Simulation summary

Formula	Symmetry	System	experimental value	Method	Remark	Ionisation energy [eV]
(112̄0)-oriented Cs₂PtC₂ surface	P3̄m1	slab thickness = 5.6 Å	-	HSE06@PBE	-	1.9
Ge5C	Imm2	(100) surface, 3.8 Å film	-	RPBE	-	4.6
(112̄0)-oriented ordered Cd₀.₅Mg₀.₅S surface	P3m1	slab thickness = 4.1 Å	-	PBEsol	-	6.5
ordered InSe₀.₅S₀.₅	R3m	sheet, N = 3 layers	-	HSE06	doubtful	6.3
(100)-oriented KCdSb surface	P4/nmm	slab thickness = 4.8 Å	-	PBEsol	-	3.0
(112̄0)-oriented GeSnSSe surface	R3m	slab thickness = 6.0 Å	-	HSE06@PBE	-	4.7
(112̄0)-oriented ordered Ge₀.₂₅Si₀.₇₅ surface	R3m	slab thickness 3.9 Å, H-passivated	-	r²SCAN+rVV10	-	5.2
zinc-blende GaAs	F-43m	(110) surface, 12.2 Å film	ionisation energy = 5.47 eV ((110) face, 300 K, photoelectric threshold)	PBEsol+D3(BJ)+SOC	-	4.9
(001)-oriented monoclinic zirconium(IV) oxide surface	P2₁/c	slab thickness = 10.6 Å	-	PBE	doubtful: a label or description may not fit the structure that was computed	7.1
akimotoite (magnesium metasilicate)	-	(0001) surface plane, slab thickness = 9.2 Å	-	PBE+D3(BJ)	-	5.3
(110)-oriented chalcopyrite copper gallium ditelluride surface	-	slab thickness = 4.2 Å	-	PBEsol	-	5.0
(010)-oriented AlBN₂ surface	Cm	slab thickness = 8.2 Å	-	LAK	-	5.0
(010)-oriented monoclinic hafnium(IV) oxide surface	-	slab thickness = 10.3 Å	-	PBE	-	3.6
BiGaTa₂Se₈	P2	sheet, N = 2 layers	-	PBE+D3(BJ)	-	5.4
(112̄0)-oriented InGa₂Al₂Sb₅ surface	R3m	slab thickness = 4.4 Å	-	PBEsol	-	5.0
wurtzite ZnS	P63mc	(10-10) surface, 6.7 Å film	ZnS (phase not stated): ionisation energy = 7.5 eV	WC	-	6.1
Na4SnS4	P-421c	(001) surface, 7.0 Å film	-	WC	-	5.7
(112̄0)-oriented ordered HgSe₀.₅Te₀.₅ surface	R3m	slab thickness = 9.1 Å	-	PBE	-	5.2
(112̄0)-oriented CSi₃ surface	P3m1	slab thickness = 3.4 Å	-	LDA	-	4.8
(110)-oriented ordered Sc₀.₈In₀.₂N surface	I4/mmm	slab thickness = 6.8 Å	-	PBE	-	3.8
(111)-oriented alpha-germanium surface	-	slab thickness 9.8 Å, H-passivated	-	PBEsol	-	4.5
Nb₃Br₈ (triniobium octabromide)	R3̄m	sheet, N = 2 layers	-	HSE06@PBE	-	4.3
Bi₃SbTe₆	Cm	sheet, N = 2 layers	-	PBE+D3(BJ)	doubtful	4.9
In2AlP2As	Imm2	(010) surface, 12.4 Å film	-	PBE	-	5.2
(112̄0)-oriented CdZnNBr surface	R3m	slab thickness = 3.5 Å	-	PBE	-	4.5
α-PbF2	Pnma	(001) surface, 15.7 Å film	-	AM05	-	6.3
WSeTe	-	neutral V_Te center in a sheet, calculated in a cell of 36 atoms	-	PBEsol	doubtful	5.3
hafnon (hafnium(IV) silicate)	-	(110) surface plane, slab thickness = 7.0 Å	-	PBE	-	7.8
ZrGeO4	I-4m2	(100) surface, 5.7 Å film	-	PBEsol	-	6.4
(010)-oriented Ga₂AlSbAs₂ surface	Imm2	slab thickness = 8.3 Å	-	PBEsol	-	4.8
(010)-oriented AlTaN₂O surface	Cc	slab thickness = 12.2 Å	-	r2SCAN	-	5.3
orthorhombic germanium(II) selenide	-	sheet, N = 2 layers	GeSe (orthorhombic (GeS-type, Pnma)): ionisation energy = 5.47 eV (photoemission)	LDA	-	4.8